Computed values

compound  symmetry  system  method  remark  result  experimental value
Mo2 Ti1 V5  I4/mmm  -  PBEsol  without LO-TO splitting  highest optical phonon frequency at Γ 286 cm⁻¹  -
Co1 Mo2  I4/mcm  uniaxial [110] strain of -2.25%  WC  -  D(E) averaged from about 0.2 eV below to about 0.2 eV above EF 1.096 states/eV per atom  -
O1 Sm1 Sn1  P4/nmm  -  r²SCAN  -  enthalpy of formation -2.13 eV/atom  -
Al2 Ba1 Hf2 O8  P-3  same cell size and shape as BaAl2Ti2O8  r²SCAN  -  me* 0.51 m₀  -
Cu1 Mn1 Na1 Se1 Te1  P3m1  -  SOGGA  doubtful: it includes the strain energy of another functional's geometry  enthalpy of formation -0.35 eV/atom  -
Hg1 Mg3 Se4  Pmm2  -  PBEsol  -  volume 26.8 Å³ per atom  -
Ba1 O6 Sr1 Ti2  P4/mmm  +0.8% isotropic strain within the (001) plane  PBEsol  -  calculated Eg 1.75 eV  Ba0.5Sr0.5TiO3 (alloy, Pm-3m): optical gap 3.05 eV (film, spin-coated at 5500 rpm on Si(100), annealed 850 C, reflectance Tauc plot)
Ag1 Cd1  Pm-3m  +1.5% isotropic strain within the (001) plane  SCAN  doubtful  energy relative to the unstrained structure 1.238 meV atom⁻¹  -
Al1 Cd1 Cu1 S3  Cm  -  evGW0@r2SCAN  -  calculated Eg 1.58 eV  -
Hf6 P2 Ti1 Zr1  P4/mmm  -  PBEsol  -  D(E) averaged from about 0.2 eV below to about 0.2 eV above EF 1.036 states/eV per atom; near-EF spin polarization -1.13 %; Hill shear modulus 41.56 GPa; E_Hill 111.8 GPa; elastic stiffness c11 263.6 GPa; elastic stiffness c12 47.32 GPa  -
Cu2 Ga2 Hf1 Zr1  P-6m2  uniaxial [0001] strain of -0.5%  PBEsol  -  D(E) averaged from about 0.4 eV below to about 0.4 eV above EF 0.666 states/eV per atom; energy relative to the unstrained structure 0.081 meV atom⁻¹; uniaxial stress (tension positive) -0.403 GPa  -
Ru7Mo3  P-6m2  -  PET-OMat-S (machine-learned potential)  -  lowest zone-centre optic mode frequency (negative when imaginary) 46.01 cm⁻¹  -
Al2 S3 Te2  C2/m  same cell size and shape as Ga2Te2S3  optB86b-vdW  doubtful  mh* (harmonic average over directions) 0.229 m₀  -
Al1 Pt6 Y2  C2/m  -  SCAN  -  calculated Eg 0.00 eV  -
C6Cl4O2  P21/c  at 4.5 GPa  LDA  doubtful  me* 2.37 m₀  -
Au3 Nb1 S3 Se1  R3m  -  PBEsol  doubtful  lattice parameter a 8.389 Å; unit cell dimension c 9.973 Å  -
Al1 C1 Ru1  P2_1/m  -  PBEsol+DMFT  -  largest paramagnetic-state d-shell local moment at long times 0.113 μB; max. instantaneous d moment 1.553 μB; mass enhancement m*/m 1.157  -
Bi1 Ca2 Mg2 P2 Sb1 Sr2  Cm  -  PBEsol  -  me* 0.29 m₀  -
Nb1 S1  Fm-3m  -  HSE06  -  calculated Eg 0.00 eV  -
Ni7 Rh1  Fm-3m  -1.6% isotropic strain within the (001) plane  HSE06  -  net spin moment 0.90 μB/atom  -
Bi1 Na1 O6 Ti2  R3  -2.4% isotropic strain within the (0001) plane  mBJ  -  calculated Eg 3.19 eV  unstrained Bi0.5Na0.5TiO3 (rhombohedral perovskite, R3c): band gap 3.3 eV
Ca1 O6 Sr5  C2/m  -  PBEsol  -  volume 16.4 Å³ per atom  -
Fe5 Ni1 Pt4  Pmmm  -  PBEsol  -  compression modulus 229 GPa  -
Mo2 Ru5 W3  P4/mmm  -  r²SCAN  -  mass density 14.15 g/cm^3; mean nearest-neighbor separation 2.735 Å; lattice parameter a 2.766 Å; unit cell dimension c 19.16 Å; ⟨d⟩ from the W site to its 12 NNs 2.748 Å  -